Calculated properties

LDA predicts that CdSO4 (I-4, #82) has a volume per atom of 16.5 A^3/atom. Measurements on CdSO4 (Pmn21) find a volume of 12.12 Å³/atom (diffraction).
WC predicts that Fe2CoPd3 (P2/m, #10) has an average DOS within approximately ±0.2 eV of the Fermi level of 0.956 states/eV per atom, a spin polarization P close to the Fermi level of -69.79 % and a maximum local spin moment of 3.028 μ_B.
MACE-MPA-0 (machine-learned potential) predicts that Ti2PtNiSi2 (Pmn21, #31) has a Hill-averaged shear modulus G_H of 87.11 GPa, a Young's modulus (Voigt–Reuss–Hill average) of 224.2 GPa, a Poisson's ratio from the Hill-averaged bulk and shear moduli of 0.287, a polycrystalline longitudinal elastic wave velocity v_l of 6.073 km s⁻¹, a polycrystalline transverse sound velocity of 3.320 km s⁻¹ and a Debye temperature from elastic constants of 455.1 K.
r²SCAN predicts that BaSr3SbBr5 (Imm2) (-0.8% biaxial strain in the (010) plane) has a wavenumber of the lowest-lying optical phonon at the Brillouin zone centre (negative if imaginary) of 38.26 cm⁻¹, an average electronic part of the relative permittivity of 3.886 and a directionally averaged long-wavelength refractive index of 1.971.
TASK gives Rb2PdSSe (Imm2, #44) (remark: doubtful) a directional harmonic mean hole mass ⟨1/m_h*⟩⁻¹ of 1.345 m_e.
PBEsol gives Sr2LuPO6 (Fm-3m) a volume per atom of 11.6 A^3/atom.
PBEsol gives Rb2BaMgSb2 (P-4m2, #115) a Debye temperature from elastic constants of 138.8 K.
r2SCAN+D3(BJ) gives stibnite-type Bi2S3 (-0.75% biaxial strain in the (100) plane) a first-shell S bond distance (max.) of 2.973 Å and a strain perpendicular to the (100) plane of 0.709 %.